Computed values

Within GW (G₀W₀@HSE06), H2HgNCl [Pmma] ([010] axis strained uniaxially by -1%) is found to have a calculated minimum direct energy gap of 5.250 eV.

Within DD-RSH-CAM, K2CaCl4 [C2/m] is found to have a calculated minimum direct energy gap of 8.763 eV.

K2Na2SeTe [P4mm] was studied in r²SCAN, where its calculated minimum direct energy gap equals 2.510 eV.

CuScS2 [I-42d] was studied in HSE, where its calculated minimum direct energy gap equals 2.453 eV. As measured, CuScS2 (P3m1) has a smallest direct gap of 2.3 eV (optical absorption).

Within GW (G₀W₀@r2SCAN), ordered PbSe0.5Te0.5 [P-3m1] is found to have a calculated minimum direct energy gap of 1.373 eV. When PbSe0.5Te0.5 (alloy, Fm-3m) is measured, the band gap is 0.3 eV (300 K, optical gap).

Within SCAN, ordered Ga0.5Al0.5N [I-42d] is found to have a calculated minimum direct energy gap of 3.494 eV.

InGa2Al3As6 [P3m1] was studied in SOGGA, where its calculated minimum direct energy gap equals 0.547 eV.

CuNbO3 [C2/m] (under biaxial strain of +1.5% in the (100) plane) was studied in HSE, where its calculated minimum direct energy gap equals 2.430 eV, its E(ε) − E(0) equals 1.970 meV/atom and its ⟨σ_∥⟩ (tension positive) equals 1.525 GPa. In the lab, unstrained CuNbO3 (C2/m) shows a smallest direct gap of 2.09 eV (powder, diffuse reflectance).

Ag3SeF [R3] (same cell size and shape as Ag3SF) was studied in GGA-PBEsol, where its calculated minimum direct energy gap equals 0.870 eV.

Within WC, Ba2LaNbO6 [I4/m] (+1.6% uniaxial strain along [100], other dimensions held) is found to have a calculated minimum direct energy gap of 3.118 eV.

Within HSE, Ag2HgSiS2Se2 [C2] is found to have a calculated minimum direct energy gap of 1.373 eV.

B3N2P [Imm2] (under biaxial strain of +2.4% in the (100) plane) was studied in GW (G₀W₀@HSE06), where its calculated minimum direct energy gap equals 1.706 eV.

Within HSE, RbKAuAs [Amm2] is found to have a calculated minimum direct energy gap of 1.520 eV.

NaAg3ZrSe4 [P-43m] was studied in HSE, where its calculated minimum direct energy gap equals 2.679 eV.

ordered GeS0.5Te0.5 [Cm] was studied in DD-r2SCANH, where its calculated minimum direct energy gap equals 0.708 eV.

TiGeO4 [Cmmm] was studied in mBEEF, where its calculated minimum direct energy gap equals 1.789 eV.